Compound & Space group & Case & expt. & Method & Calculated smallest direct gap [eV] \\
\hline
Hf$_4$PdPt$_3$Ge$_4$ & P$\bar{4}$3m & lattice parameters set to Ti$_4$PdPt$_3$Ge$_4$ values & - & DD-r2SCANH & 1.424 \\
Ga2O3 & R3m & -0.5% biaxial strain in the (0001) plane & unstrained Ga2O3 (β, C2/m): smallest direct gap = 4.9 eV (ARPES) & HSE06 & 3.810 \\
Al2PAs & P3m1 & at 2 GPa & - & HSE06 & 2.845 \\
SiGe & P$\bar{3}$m1 & +1.5% biaxial strain in (0001), no Poisson relaxation & - & M05 & 1.482 \\
CsKH$_2$I$_4$ & I422 & under 1 GPa & - & DD-RSH-CAM & 6.005 \\
As2S3 & Pnma & on the lattice of Sb2S3 & unstrained As2S3 (phase not stated): smallest direct gap = 2.9 eV (single crystal, optical absorption and reflectivity) & HSE12 & 1.649 \\
AgAlS2 & P42/m & - & AgAlS2 (I-42d): band gap = 3.13 eV (single crystal, room-temperature gap) & r2SCAN0 & 4.959 \\
Al2Se5 & I4/m & - & - & WC & 1.764 \\